First-principles data

1. IrTe2Cl (P21/m): r²SCAN+rVV10 ΔE_f -0.41 eV per atom
2. TlLuS2 (R3m): r²SCAN+rVV10 (remark: the crystal is unstable) reaction energy for loss of sulfur as a solid 1.72 eV per atom
3. CuFeO(PO₄) (No. 15): r2SCAN ρ_calc 4.44 g/cm³, energy above the convex hull of competing phases 29 meV/atom, energy of cohesion 5.03 eV per atom
4. inverse trirutile Cr₂WO₆: HSE06 maximum on-site magnetic moment 2.43 μ_B, magnetic polarization J 0.00 T, E(lowest non-FM order) − E(FM) -15 meV per magnetic atom [observed: ordered moment = 2.14 μB (for Cr, 4.2 K)]
5. Cs₂LiBi (No. 63): HSE06 calculated bandgap 1.11 eV
6. LuMg₃ (No. 115): r2SCAN calculated bandgap 0.00 eV
7. fluorite-type magnesium dihydride: r2SCAN ρ_calc 1.65 g/cm³, energy above the convex hull of competing phases 112 meV/atom, energy of cohesion 2.28 eV per atom, density of states at the Fermi energy 0.06 per eV per atom [observed: MgH2 (P42/mnm): density = 1.44 g/cm³, cohesive energy = 2.27 eV per atom]
8. CaCo₂SiAs (No. 123): r2SCAN modulus of rigidity 58 GPa, modulus of elasticity in tension 145 GPa
9. AcMoBO₆ (No. 1): r²SCAN+rVV10 calculated lowest direct bandgap 4.34 eV
10. PbB₂₆O₄₀ (No. 5): HSE06 cell volume per atom 11.8 Å^3/atom
11. manganous fluoride (MnF₂) (No. 205): r²SCAN+U+rVV10 cell volume per atom 11.9 Å^3/atom [observed: MnF2 (P42/mnm): volume = 13.10 Å³/atom (diffraction)]
12. MgBeSiC2 (P3m1): HSEsol calculated lowest direct bandgap 4.03 eV, ρ_calc 3.04 g/cm³, energy above the convex hull of competing phases 77 meV/atom
13. CuGe₄P₃ (No. 38): PBE ρ_calc 4.48 g/cm³, energy above the convex hull of competing phases -9 meV/atom, energy of cohesion 3.69 eV per atom, density of states at the Fermi energy 0.057 per eV per atom
14. Hf₂V₃Ru (No. 194): r2SCAN ΔE_f -0.32 eV per atom
15. GdRhC₆ (No. 189): r2SCAN calculated bandgap 0.00 eV
16. KCu2VS4 (Ama2): r2SCAN net magnetization 0.00 μB/atom
17. PuMg₂Si₂ (No. 139): PBE ρ_calc 5.70 g/cm³, energy above the convex hull of competing phases 48 meV/atom, energy of cohesion 3.35 eV per atom, density of states at the Fermi energy 1.68 per eV per atom
18. C16 Zr₂Ni: r2SCAN ρ_calc 7.29 g/cm³, energy above the convex hull of competing phases -1 meV/atom, energy of cohesion 5.65 eV per atom, density of states at the Fermi energy 0.94 per eV per atom [observed: density = 7.234 g/cm³ (single crystal, 293 K)]
19. barium metavanadate (BaV₂O₆) (No. 12): HSE06 calculated bandgap 3.84 eV
20. Li₂MnO₃ (No. 36): r²SCAN+U (remark: the magnetic order is undecided) net magnetization 0.50 μB/atom
21. RbLi₃TiS₄ (No. 160): an optimally tuned hybrid with spin-orbit coupling calculated bandgap 5.22 eV
22. LuCuSi (No. 186): r2SCAN cell volume per atom 17.1 Å^3/atom [observed: LuCuSi (P63/mmc): volume = 17.33 Å³/atom (diffraction)]
23. TaVC (No. 29): r2SCAN modulus of rigidity 131 GPa, modulus of elasticity in tension 338 GPa
24. AgCuB₂S₄ (No. 82): r2SCAN ρ_calc 4.40 g/cm³, energy above the convex hull of competing phases 50 meV/atom
25. GdPt₃ (No. 221): r2SCAN modulus of rigidity 71.2 GPa, modulus of elasticity in tension 189 GPa
26. sodium metaborate (NaBO₂) (No. 14): PBEsol ΔE_f -2.26 eV per atom [observed: NaBO2 (R-3c): formation enthalpy = -977 kJ/mol (298 K)]
27. ordered Rb₂Mg₀.₅Hg₀.₅Te₂ (No. 23): PBE cell volume per atom 42.8 Å^3/atom
28. lithium azide (LiN3) (C2/m): PBE net magnetization 0.00 μB/atom
29. manganese(III) orthophosphate (MnPO₄) (No. 20): r²SCAN+rVV10 bulk elastic modulus 34 GPa
30. Cs₂MnBrCl₄ (No. 123): r²SCAN+U+rVV10 maximum on-site magnetic moment 3.75 μ_B, magnetic polarization J 0.00 T, E(lowest non-FM order) − E(FM) -60 meV per magnetic atom
31. K₂NpF₈ (No. 139): r2SCAN calculated lowest direct bandgap 0.90 eV
32. LaGaSi (I41md): the RPA on formation and cohesion (on PBEsol's orbitals) random-phase-approximation (RPA) formation energy -0.77 eV per atom